First-principles data

Sn3Pb3Se5Te (P3m1) by HSE → computed bandgap energy 0.16 eV
MnWCo3 (Cc) by HSE → computed bandgap energy 0.00 eV
C$_6$H$_{11}$F$_6$N$_2$P (P2$_1$/c) by DSH → computed bandgap energy 8.61 eV
BaRu2SiP (I4mm), -3% uniaxial strain along [001] by GGA-PBEsol → computed bandgap energy 0.00 eV
ZnAl2SnN4 (Pm) by LDA → computed bandgap energy 1.22 eV
VB2 (R-3m) by optB88-vdW → computed bandgap energy 0.00 eV [experimental value: VB2 (phase not stated): band gap = 0 eV (metallic, no gap)]
MnS$_2$ (P-3m1), +2.4% isotropic strain within the (0001) plane by HSE → computed bandgap energy 0.00 eV [experimental value: unstrained MnS2 (Pa-3): band gap = 2.0 eV (approximate value quoted from Zhou et al.)]
KAu2P (I-42d), +1.5% biaxial strain in the (001) plane, other dimensions held by MGGAC → computed bandgap energy 1.14 eV